Calculated properties

| Crystal | Space group | Case | experimental value | Functional | Remark | Result |
|---|---|---|---|---|---|---|
| AlBN₂ | P3m1 | - | - | PBEsol+D3(BJ) | - | directionally averaged hole effective mass (harmonic mean) 0.812 m_e |
| Hf₂SnS₃Se₃ | - | 2D sheet, in-plane εxx = εyy = -3% | - | PBE | - | directionally averaged hole effective mass (harmonic mean) 0.214 m_e; strain energy per atom 20.04 meV per atom; mean in-plane stress (σxx + σyy)/2 (negative in compression) -2.797 N/m |
| La2PbGeO6 | P4/mmm | - | - | PBEsol | - | cell volume per atom 14.2 Å^3/atom |
| Sc2InGaN4 | C2 | - | - | WC | doubtful: it includes the strain energy of another functional's geometry | energy difference ΔE with respect to the Pmm2 ordered configuration 4.164 meV per atom |
| Sn₂GeSeTe₂ | P3̄m1 | -0.8% (0001) biaxial strain | - | BLYP | - | mean biaxial stress (tension positive) -0.565 GPa |
| CrFe4 | C2/m | - | - | PBEsol | - | lattice parameter a 11.55 Å; unit cell dimension b 3.958 Å; lattice constant c 2.419 Å; ρ 8.350 g/cm^3; avg. NN distance rNN 2.419 Å; lattice parameter β (conventional cell) 97.94 ° |
| LiBiBr4 | - | sheet, -0.5% biaxial strain in its plane | - | PBEsol | - | avg. NN distance rNN 2.772 Å; distance between the outermost atomic planes 3.369 Å; shortest Bi nearest-neighbour distance 2.818 Å; distance from Bi to its farthest first-shell neighbor 2.884 Å |
| Co₂OS | P4̄m2 | NM calculation | - | PBE | - | cell volume per atom 12.1 Å^3/atom |
| In4S3Se3 | P2/m | +1.5% biaxial strain in the (001) plane | - | SevenNet-0+D3(BJ) (machine-learned potential) | - | strain energy per atom 3.309 meV per atom; mean biaxial stress (tension positive) 1.454 GPa |
| HfSn₃O₈ | P4̄m2 | - | - | vdW-DF-cx | - | cell volume per atom 11.6 Å^3/atom |
| LuInAl₂As₄ | P4/mmm | - | - | PET-OMAD-S (machine-learned potential) | - | C44 10.99 GPa; νH 0.341; longitudinal wave velocity of the polycrystalline aggregate 4.156 km/s; transverse wave speed cT in a polycrystalline solid 2.043 km/s; θD^el 249.2 K |
| ZrNb₂N₃ | Immm | (001) biaxial strain, ε∥ = +2%, ε⊥ = 0 | - | PET-MAD-S 1.6 (machine-learned potential) | - | strain energy per atom 15.19 meV per atom; mean biaxial stress (tension positive) 10.31 GPa |
| Sc₃Co₂Ge₃ | Cmcm | +2% (001) biaxial strain | unstrained Sc3Co2Ge3 (Cmcm): volume 16.76 Å³/atom (diffraction) | PBEsol | - | cell volume per atom 16.3 Å^3/atom |
| ordered Hf₀.₂₅Ti₀.₇₅O₂ | P4̄m2 | - | - | LDA | - | calculated band gap Eg 2.00 eV |
| Sr₂MnReBi₄ | I4̄m2 | - | - | PBE | doubtful | net magnetization 0.33 μB per atom |
| polar orthorhombic HfO₂ | Pca2₁ | under uniaxial strain of -2.4% in the [010] direction, other dimensions fixed | - | PBEsol | - | avg. NN distance rNN 2.032 Å; shortest O nearest-neighbour distance 2.001 Å; distance from O to its farthest first-shell neighbor 2.192 Å |